1. Al₃NiRh₂TiHf₂ (Amm2), In incorporated on the Al sublattice (10-fold site), 1 in every 9 substituted: r2SCAN unit-cell parameter a 3.183 angstrom, lattice parameter b 12.47 angstrom, c-axis lattice parameter 7.242 angstrom, average distance from the impurity site to the 2 nearest atoms 2.567 angstrom, per-atom volume change ΔV/V0 1.148 %
2. PdIr₂Ti₃ (P4/mmm): r2SCAN unit-cell parameter a 2.899 angstrom, c-axis lattice parameter 10.77 angstrom
3. Al₅Ba₅P (P-6m2): r2SCAN unit-cell parameter a 5.948 angstrom, c-axis lattice parameter 11.01 angstrom
4. low-cristobalite aluminium orthophosphate (C222₁): r2SCAN unit-cell parameter a 7.101 angstrom, lattice parameter b 7.112 angstrom, c-axis lattice parameter 6.998 angstrom, ρ_calc 2.292 g/cm^3; vs experimental value: a = 5.01 Å (C30 type, on the paper's own axes), density 2.28 g/cm³ (orthorhombic (pseudotetragonal), calculated from X-ray cell)
5. ThNF (thorium nitride fluoride) (R-3m): r2SCAN unit-cell parameter a 4.008 angstrom, c-axis lattice parameter 20.32 angstrom, ρ_calc 9.342 g/cm^3, mean NN distance 2.449 angstrom, smallest interatomic separation 2.366 angstrom; vs experimental value: a = 4.009, c = 20.229 Å
6. BeCdZnTe3 (P3m1): HSE06 unit-cell parameter a 4.307 angstrom, c-axis lattice parameter 10.72 angstrom, ρ_calc 5.493 g/cm^3, mean NN distance 2.580 angstrom, smallest interatomic separation 2.428 angstrom
7. ordered Ga₀.₅Al₀.₅Cl₂ (P2₁/c), S incorporated on the Cl sublattice (site 2 of 4), 1 in every 16 substituted: r2SCAN+rVV10 unit-cell parameter a 7.110 angstrom, lattice parameter b 9.405 angstrom, c-axis lattice parameter 11.55 angstrom, mean distance between the dopant and the closest atom 2.227 angstrom, per-atom volume change ΔV/V0 -0.447 %
8. AlAgCo₂ (P-6m2): PBEsol unit-cell parameter a 2.671 angstrom, c-axis lattice parameter 8.212 angstrom
9. Sn₂Mo₃V₃ (R32): r2SCAN unit-cell parameter a 7.095 angstrom, c-axis lattice parameter 8.636 angstrom
10. Al₃Ca₃Si₂SbO₁₄ (P321), Se incorporated on the O sublattice (next to 1 Al and 1 Si), 1 in every 42 substituted: HSE06 unit-cell parameter a 8.105 angstrom, c-axis lattice parameter 4.940 angstrom, average distance from the impurity site to the 2 nearest atoms 2.306 angstrom, per-atom volume change ΔV/V0 3.020 %
11. Al₂Sc₆PO₁₁ (P1), intermediate defect pair: HSE06 unit-cell parameter a 8.540 angstrom, lattice parameter b 8.551 angstrom, c-axis lattice parameter 8.602 angstrom, minimum P–P separation 2.199 angstrom
12. AlGaCo₄Ti₂ (P4/mmm), Hg incorporated on the Al sublattice, 1 in every 4 substituted: r2SCAN unit-cell parameter a 4.119 angstrom, c-axis lattice parameter 5.823 angstrom, average distance from the impurity site to the 8 nearest atoms 2.616 angstrom, per-atom volume change ΔV/V0 1.514 %
13. AlFeSc (Amm2): r2SCAN unit-cell parameter a 8.431 angstrom, lattice parameter b 5.201 angstrom, c-axis lattice parameter 8.867 angstrom
14. Al (aluminium), (001)-oriented film, thickness t ≈ 12 Å: PBEsol unit-cell parameter a 2.841 angstrom, mean NN distance 2.830 angstrom, z_max − z_min of the atomic positions 9.988 angstrom
15. MnSc₂S₄ (I4₁/amd), In incorporated on the Sc sublattice, 1 in every 8 substituted: PBEsol (remark: not the ground state) unit-cell parameter a 7.414 angstrom, c-axis lattice parameter 10.47 angstrom, average distance from the impurity site to the 6 nearest atoms 2.615 angstrom, per-atom volume change ΔV/V0 0.768 %
16. Mn3Al10 (P63/mmc): r2SCAN unit-cell parameter a 7.502 angstrom, c-axis lattice parameter 7.838 angstrom; vs experimental value: a = 7.543, c = 7.898 Å